Co2RhRu in #156, under biaxial strain of +0.75% in the (0001) plane
functional: PET-OMat-S (machine-learned potential)
volume: 13 Å³/atom

SnGe3Se3Te in Pm, +1.5% uniaxial strain along [010]
functional: rev-vdW-DF2
volume: 26 Å³/atom

GaYInScN4 in #10
functional: WC
volume: 12 Å³/atom

ZnCd4Se4Te in #160, uniaxial strain ε = +1% along [0001]
functional: DFT-PBE
volume: 30 Å³/atom

AlMg in #227
functional: DFT-PBEsol
volume: 19 Å³/atom

AlGaS3 in #148
functional: DFT (LDA)
volume: 17 Å³/atom

β-BiI
functional: PET-MAD-S 1.6+D3(BJ) (machine-learned potential)
volume: 41 Å³/atom
experiment: volume = 39.78 Å³/atom (diffraction)

TiZnCSe in #160
functional: DFT-r2SCAN
volume: 18 Å³/atom

GeSb2Te4 in #166, uniaxial strain ε = +2% along [1-100]
functional: SevenNet-l3i5 (machine-learned potential)
volume: 31 Å³/atom

BiTeCl in P63mc
functional: r2SCAN+D3(BJ)
volume: 33 Å³/atom

Ga2Al3N5 in #166
functional: DFT-PBE
volume: 9 Å³/atom

Co2KAs2 in #139
functional: PET-OMat-S (machine-learned potential)
volume: 20 Å³/atom

Zr2ScKO6 in #25
functional: DFT-PBE
volume: 15 Å³/atom

WPbO5 in #25, pressure: 8 GPa
functional: DFT-PBEsol
volume: 14 Å³/atom

AlGa2NAs2 in #8
functional: DFT-PBEsol
volume: 18 Å³/atom

Ni3PtGe2Si2 in #6, uniaxial strain ε = +1% along [010]
functional: DFT-r2SCAN
volume: 13 Å³/atom

SnSiO4 in #5, under biaxial strain of +1.5% in the (100) plane
functional: SevenNet-l3i5 (machine-learned potential)
volume: 20 Å³/atom

TiMoCoAl in Pmmm, -3% biaxial strain in the (010) plane
functional: EAM (force field)
remark: doubtful: it relaxed to a cell whose proportions differ from the given one's by over 8%
volume: 15 Å³/atom

MgAgAs-type SnAuLu, pressure: 1 GPa
functional: DFT-PBE
volume: 24 Å³/atom
experiment: SnAuLu (F-43m) at ambient pressure: volume = 23.58 Å³/atom (diffraction)

ZnSiO3 in #44, uniaxial strain ε = -2% along [010]
functional: PET-OMAD-S (machine-learned potential)
volume: 9 Å³/atom
experiment: unstrained ZnSiO3 (C2/c): volume = 11.05 Å³/atom (diffraction)

AlGa2ScIn2N6 in #8, uniaxial strain ε = +1% along [001]
functional: MACE-MPA-0 (machine-learned potential)
volume: 13 Å³/atom

ZrGe3O8 in #13, ordered P2/c structure with 50% unlike-atom pairs
functional: DFT-PBE
volume: 12 Å³/atom

Sb2SiWO8 in #6
functional: rev-vdW-DF2
volume: 16 Å³/atom

Ta5N6 in #193, under biaxial strain of +1% in the (0001) plane
functional: DFT-PBEsol
volume: 11 Å³/atom
experiment: unstrained Ta5N6 (P63/mcm): volume = 10.92 Å³/atom (diffraction)

CdLi6O4 in #137
functional: DFT-PBE
volume: 10 Å³/atom

CaF2 in #225
functional: DFT-r2SCAN
volume: 13 Å³/atom
experiment: volume = 13.59 Å³/atom (298 K, diffraction)

VTaSi4 in #21
functional: DFT-r2SCAN
volume: 14 Å³/atom

L10 FeNi, pressure: 10 GPa
functional: EAM (force field)
volume: 10 Å³/atom
experiment: FeNi (P4/mmm) at ambient pressure: volume = 11.49 Å³/atom (diffraction)

ZrSr2GeO6 in #12
functional: rigid-ion Morse (force field)
remark: doubtful
volume: 13 Å³/atom

phenacite-type Ge3N4
functional: DFT-PBE
volume: 13 Å³/atom

Sn5SiGe6 in P31m
functional: r2SCAN+SOC
volume: 27 Å³/atom

AlGaAs2 in #9
functional: DFT-PBEsol
volume: 23 Å³/atom